PBE gives InCrO3 in R3c a largest spin moment on one atom of 2.419 μB. In the lab, InCrO3 (Pnma) shows an ordered moment of 2.5 μB (for Cr, 1.5 K, neutron powder diffraction). optB86b-vdW gives CoFe2O4 in Fd-3m (at 10 GPa) a net moment of 0.7 μB per atom. Experiment gives CoFe2O4 (spinel, Fd-3m) at ambient pressure a saturation moment per atom of 0.529 μB (0 K). PBEsol gives Ta4WN5 in P-6m2, No. 187 (-2% [0001] uniaxial strain) a density of states within about 0.2 eV of the Fermi level of 0.206 states/eV per atom, an energy relative to the unstrained cell of 9.774 meV/atom and a uniaxial stress, positive in tension of -15.11 GPa. AM05 gives niobium metal (Nb) a volume of 18 Å³ per atom. When Nb (Im-3m) is measured, the volume is 17.98 Å³/atom (diffraction).